First-principles data

Calculations on PbSiP2 in P3m1 (at 8 GPa) with DFT-HSE06 yield a computed band gap of 0.0 eV.
With PBEsol+SOC, we obtain for Ti4SSe6Te in P3m1 a computed band gap of 0.0 eV.
Measurements on TiO2 (Pbcn) find an optical gap of 3.18 eV (nanostructure, roughly, taken as an indirect gap, at an unstated temperature, by EELS and diffuse reflectance, on a nanocrystalline powder). Calculations on alpha-PbO2-type titania (+2.4% biaxial strain in the (010) plane, other dimensions held) with DFT-PBEsol yield a computed band gap of 2.3 eV.
Calculations on LuCrO3 in Pnma (+3% biaxial strain in the (001) plane, other dimensions held) with DFT-PBEsol (remark: not the ground state) yield a computed band gap of 1.1 eV.
With WC, we obtain for PtCuSn2 in P-3m1 (+2% biaxial strain in the (0001) plane, other dimensions held) a computed band gap of 0.0 eV.
With DFT-r2SCAN, we obtain for SiGe7 in Amm2 (+1% uniaxial strain along [010]) a computed band gap of 0.3 eV.
In experiments on unstrained NaF (Fm-3m), the optical gap is 10.71 eV. With GW (G₀W₀@PBE), we obtain for rock-salt sodium fluoride in Fm-3m (+1.5% shear strain between [001] and [110]) a computed band gap of 10.3 eV.
With revPBE, we obtain for NbWC2 in Pmmm (at 3 GPa) a computed band gap of 0.0 eV.
With DFT-PBEsol, we obtain for TaWC2 in C2/m (-0.75% biaxial strain in the (001) plane) a computed band gap of 0.0 eV.
With HSE06@PBE, we obtain for a sheet of ZrNI a computed band gap of 1.7 eV.
Calculations on Lu2ScTl9 in P-3m1 with SCAN yield a computed band gap of 0.0 eV.
Experimentally, NaBr (Fm-3m) has a band gap of 7.5 eV (rock-salt, approximate). Calculations on NaCl-type sodium bromide with DFT-r2SCAN yield a computed band gap of 5.0 eV.
Experimentally, Si3N4 (cubic spinel, Fd-3m) at ambient pressure has a band gap of 4.8 eV (powder, soft X-ray absorption and emission spectroscopy). With DFT-r2SCAN, we obtain for Si3N4 (silicon nitride) in P63/m (at 20 GPa, started as P63) a computed band gap of 5.2 eV.
With DFT-PBEsol, we obtain for TlAsF6 (thallium hexafluoroarsenate) in R-3 a computed band gap of 4.4 eV.
Calculations on RuMoSi4 in Cmme with RPBE yield a computed band gap of 0.0 eV.
When unstrained SiC (6H, P63mc) is measured, the band gap is 3.02 eV (0 K, indirect). Calculations on SiC (silicon carbide) in Amm2 (+3% biaxial strain in the (001) plane) with HSE06@PBE yield a computed band gap of 1.0 eV.
With PBE+D3(BJ), we obtain for In5NP3As in Cc (Cc order with 42% unlike pairs) a computed band gap of 0.0 eV.
Calculations on HfSi2O6 in C222 (+5.4% shear strain between [100] and [010]) with HSE06@PBE yield a computed band gap of 6.7 eV.
Experimentally, BaZrO3 (Pm-3m) has a band gap of 4.8 eV (cubic perovskite, powder, UV-visible spectroscopy). Calculations on cubic perovskite BZO with HSE06@PBE yield a computed band gap of 5.0 eV.
Calculations on Sc2InAlN4 in P2/m with B3LYP yield a computed band gap of 3.0 eV.
Experimentally, unstrained Cu6Sn5 (C2/c) has a band gap of 0 eV (metallic, no gap). With DFT-r2SCAN, we obtain for Cu6Sn5 in C2/c (+1.5% biaxial strain in the (001) plane) a computed band gap of 0.0 eV.
Calculations on La2LuAlO6 in C2/m (-3.6% uniaxial strain along [010]) with PBE0@PBE yield a computed band gap of 6.7 eV.
As measured, AgGaO2 (R-3m) has a band gap of 2.38 eV (α, delafossite). With r²SCAN+D4, we obtain for 3R-silver gallium oxide a computed band gap of 1.1 eV.
When TlInS2 (C2/c) is measured, the band gap is 2.2 eV (indirect). With GLLB-SC, we obtain for TlInS2 in R-3m a computed band gap of 1.4 eV.